Calculated properties

According to DFT-PBEsol, Fe3Se4 (triiron tetraselenide) [C2/m] (uniaxial [100] strain of -3%) has a volume of 14.9 Å³/atom. In the lab, unstrained Fe3Se4 (C2/m) shows a volume of 17.70 Å³/atom (diffraction).